When PtNi<sub>3</sub>Si<sub>4</sub> [R3, rhombohedral] ([0001] axis strained uniaxially by +0.8%) is calculated with LDA, the cell parameter a is 6.448 Å, the c lattice constant is 7.894 Å, the calculated density is 8.474 g/cm^3, the mean nearest-neighbour distance is 2.347 Å, the shortest Si–neighbor distance in the first coordination shell is 2.325 Å and the largest Si–ligand distance in the first coordination shell is 2.987 Å.
We ran PBEsol on Zn4SSe2Te [Pmm2] (-1% uniaxial strain along [100]) and found that its cell parameter a is 3.980 Å, its lattice parameter b is 4.019 Å, its c lattice constant is 11.34 Å, its calculated density is 5.299 g/cm^3, its mean nearest-neighbour distance is 2.426 Å and its shortest Zn–neighbor distance in the first coordination shell is 2.356 Å.
We ran PBEsol on m-hafnia (-2.4% (001) biaxial strain) and found that its cell parameter a is 4.956 Å, its lattice parameter b is 5.033 Å, its c lattice constant is 5.363 Å, its calculated density is 10.58 g/cm^3, its mean nearest-neighbour distance is 2.031 Å and its shortest O–neighbor distance in the first coordination shell is 1.995 Å. In the lab, HfO2 (P21/c) shows a = 5.116, b = 5.172, c = 5.295 Å (on the paper's own axes). In the lab, unstrained HfO2 (monoclinic, baddeleyite type, P21/c) shows a density of 10.108 g/cm³ (298 K, X-ray density).
We ran PBE on ordered Na<sub>0.8</sub>Li<sub>0.2</sub>Br [I4/mmm, tetragonal] ([001] axis strained uniaxially by +0.5%) and found that its cell parameter a is 4.213 Å, its c lattice constant is 29.72 Å, its calculated density is 3.138 g/cm^3, its mean nearest-neighbour distance is 2.904 Å, its shortest Li–neighbor distance in the first coordination shell is 2.813 Å and its largest Li–ligand distance in the first coordination shell is 2.979 Å.
When Pb2CuTeO6 [I4/m] (+1% (001) biaxial strain) is calculated with r2SCAN, the cell parameter a is 5.464 Å, the c lattice constant is 8.721 Å, the calculated density is 8.949 g/cm^3, the mean nearest-neighbour distance is 2.091 Å, the shortest O–neighbor distance in the first coordination shell is 1.925 Å and the largest O–ligand distance in the first coordination shell is 1.990 Å.
When Cs<sub>2</sub>SiP<sub>2</sub> [Ibam, orthorhombic] ([010] axis strained uniaxially by -1%) is calculated with PBEsol, the cell parameter a is 7.412 Å, the lattice parameter b is 13.93 Å, the c lattice constant is 6.145 Å, the calculated density is 3.725 g/cm^3, the mean nearest-neighbour distance is 2.746 Å and the shortest Si–neighbor distance in the first coordination shell is 2.279 Å. In experiments on Cs2SiP2 (Ibam), a = 14.127, b = 7.462, c = 6.196 Å (published cell from J. Less-Common Met. 175, on the paper's own axes).
We ran PBE on ordered Al<sub>0.8</sub>Ga<sub>0.2</sub>P<sub>0.8</sub>Sb<sub>0.2</sub> [Cm, monoclinic] (-4.5% (001) biaxial strain) and found that its cell parameter a is 19.84 Å, its lattice parameter b is 3.812 Å, its c lattice constant is 5.840 Å, its calculated density is 3.300 g/cm^3, its mean nearest-neighbour distance is 2.371 Å and its shortest Al–neighbor distance in the first coordination shell is 2.336 Å.
We ran PBE on Zr2Fe2AsI [R3m] and found that its cell parameter a is 4.221 Å, its c lattice constant is 20.85 Å, its calculated density is 7.680 g/cm^3, its mean nearest-neighbour distance is 2.530 Å, its shortest I–neighbor distance in the first coordination shell is 2.598 Å and its largest I–ligand distance in the first coordination shell is 2.625 Å.